Q: What does DFT-PBEsol give for CuAlF5 (Immm, orthorhombic)?
A: The reflectance at 589 nm is 4.313 %, the refractive index at 589 nm is 1.524, the extinction coefficient at 589 nm is 0.004, the refractive index at 193 nm is 1.474 and the extinction coefficient at 193 nm is 0.036.

Q: What does DFT-PBEsol give for TaSiP (P4/nmm, tetragonal)?
A: The bulk modulus is 191 GPa.

Q: What does hybrid DFT (HSE06) give for Hg3STe2 (P1) (remark: doubtful: a label or description may not fit the structure that was computed)?
A: The energy relative to the C2 order with 38% unlike pairs is 3.823 meV/atom.

Task: estimate the DFT (r2SCAN) result for Al3B5N5As3 (P3m1, trigonal).
Answer: density 4.066 g/cm³, mean distance to the nearest neighbour 1.784 Å, lattice constant a 2.965 Å and lattice constant c 23.05 Å

Q: What does hybrid DFT (HSE06) give for Li2CuPS4 (I-42m, tetragonal)?
A: The onset of strong absorption (10 per μm) is 3.296 eV, the reflectance at 589 nm is 18.96 %, the refractive index at 589 nm is 2.542, the extinction coefficient at 589 nm is 0.000, the refractive index at 193 nm is 2.630 and the extinction coefficient at 193 nm is 1.324.

Task: estimate the DFT (r2SCAN) result for MgCdCo2Ni2In2 (P-4m2, tetragonal) (at 2 GPa).
Answer: density of states within about 0.2 eV of the Fermi level 0.497 states/eV per atom, spin polarisation near the Fermi level -23.98 % and largest spin moment on one atom 1.516 μB

Q: What does optB86b-vdW give for Ir5GaAl4 (P4/mmm)?
A: The density of states within about 0.2 eV of the Fermi level is 0.309 states/eV per atom.

Task: estimate the DFT (r2SCAN) result for Mn2Pt5Co (P3m1, trigonal).
Answer: volume 14.8 Å³ per atom

Task: estimate the DFT-PBEsol result for CoAg2Cu2 (I4/mmm) (+2% biaxial strain in the (001) plane, other dimensions held) (remark: doubtful).
Answer: magnetocrystalline anisotropy (positive for an easy axis) 0.026 meV/atom and magnetocrystalline anisotropy per volume (positive for an easy axis) 0.300 MJ/m³

Task: estimate the DFT (LDA) result for Cd6Ni2Pt (P-3m1, trigonal).
Answer: density of states within about 0.2 eV of the Fermi level 0.469 states/eV per atom

Q: What does TM give for HfZr2VTe8 (P2/m, monoclinic)?
A: The net magnetic moment is 0.12 μB per atom.

Task: estimate the hybrid DFT (HSE06) result for Cs2GaH4F (P4/mmm).
Answer: density 3.602 g/cm³, mean distance to the nearest neighbour 2.118 Å, lattice constant a 6.223 Å, lattice constant c 4.268 Å and mean distance from the Ga site to its 6 nearest neighbours 1.859 Å

Task: estimate the vdW-DF-cx result for SrMgYTaO6 (F-43m, cubic).
Answer: hole mass (harmonic mean over directions) 1.116 m_e

Task: estimate the HSE06+D3(BJ) result for C16H4Cl4N4 (P-1, triclinic).
Answer: mean electron effective mass 5.43 electron masses

Q: What does AM05 give for VGe2 (I4/mmm, tetragonal) (remark: doubtful: it includes the strain energy of another functional's geometry)?
A: The formation energy is -0.23 eV per atom.

Q: What does rev-vdW-DF2 give for Sn2TiS3Te3 (P3m1)?
A: The formation energy is -0.51 eV per atom.

Q: What does DFT-PBEsol give for TiTa2Mo (Pm-3m)?
A: The calculated band gap is 0.00 eV.

Q: What does PBEsol+SOC give for C10H14FeN4O12 (P-1) (at 4 GPa) (remark: doubtful: the gap is so narrow that the bands may be crossed or inverted)?
A: The calculated band gap is 0.13 eV.

Task: estimate the DFT-PBEsol result for Mn5Fe2Pt3 (P4/mmm, tetragonal).
Answer: density of states within about 0.2 eV of the Fermi level 0.755 states/eV per atom, spin polarisation near the Fermi level 40.51 % and largest spin moment on one atom 3.711 μB

Q: What does AM05 give for Ba2ScBiN6 (P4/mmm) (+2.4% uniaxial strain along [110])?
A: The density of states within about 0.2 eV of the Fermi level is 1.072 states/eV per atom.

Task: estimate the DFT-PBEsol result for Ba2MnTeO6 (Fm-3m, cubic).
Answer: volume 13.6 Å³ per atom
Experimentally, it has a volume of 13.84 Å³/atom (100 K, diffraction).

Q: What does DFT (r2SCAN) give for scheelite-type ScVO4 (I4_1/a, tetragonal) (ε_biax = -1% in the (001) plane)?
A: The volume is 10.4 Å³ per atom.
Experiment gives unstrained ScVO4 (I41/amd) a volume of 11.72 Å³/atom (diffraction).

Q: What does DFT-PBEsol give for CdHgZn4S6 (P3m1, trigonal)?
A: The shear modulus (Hill average) is 25.73 GPa, the Young's modulus (Hill average) is 68.76 GPa, the elastic constant C11 is 101.5 GPa, the elastic constant C12 is 52.42 GPa and the elastic constant C13 is 47.25 GPa.

Task: estimate the DFT-PBEsol result for RuCo2NiGe2 (P3m1, trigonal).
Answer: bulk modulus 224 GPa